Computed values

We ran AM05 on alpha-Mn3O4 and found that its C33 is 136 GPa, its C44 is 41.6 GPa and its C66 is 26.7 GPa.

We ran r2SCAN+D3 on Ba3Bi2TeO9 (P-3c1) and found that its heat of formation is -2.15 eV atom⁻¹.

When Mn2Mo3O8 (P63mc) is calculated with MS2, the heat of formation is -1.90 eV atom⁻¹.

When Cs2In2(Te4O10)(TeO3)2 (P-1) is calculated with PBE0, the heat of formation is -1.27 eV atom⁻¹.

Experiment gives Re2O7 (P212121) a volume of 14.38 Å³/atom (diffraction). We ran DFT-r2SCAN on Re2O7 (P212121) and found that its mean atomic volume is 14.7 Å3/atom.

When AlB2-type TaB2 is calculated with optB86b-vdW, the C33 is 440 GPa, the C44 is 212 GPa and the C66 is 228 GPa.

We ran RPA on Mn3B4 (Immm) (geometry optimized with r2SCAN) and found that its atomization energy per atom is 4.60 eV atom⁻¹.

As measured, LaAlO3 (R-3c) has a formation enthalpy of -3588 kJ/mol for La2Al2O6 (298 K). When rhombohedral LaAlO3 (R-3c) is calculated with SCAN, the heat of formation is -3.67 eV atom⁻¹.

Experimentally, Sc5Si3 (P63/mcm) has a = 7.861, c = 5.812 Å (cell quoted from ICSD entry 23932). We ran HSE06+D3 on Sc5Si3 (P63/mcm) and found that its unit-cell parameter a is 7.758 Å and its lattice constant c is 5.697 Å.

Experiment gives GaP (F-43m) a volume of 20.24 Å³/atom (diffraction). We ran DFT-HSE06 on GaP and found that its mean atomic volume is 20.4 Å3/atom.

As measured, YbSe (Fm-3m) has a = 5.934 Å. When rocksalt YbSe is calculated with LAK, the unit-cell parameter a is 5.912 Å.

Measurements on ZnFe2O4 (Fd-3m) find an ordered moment of 4 μB (spinel, for Fe, extrapolated to 0 K). When spinel ZnFe2O4 is calculated with PBE+D3, the spin moment per Fe atom is 3.60 μB and the spin moment per O atom is 0.08 μB.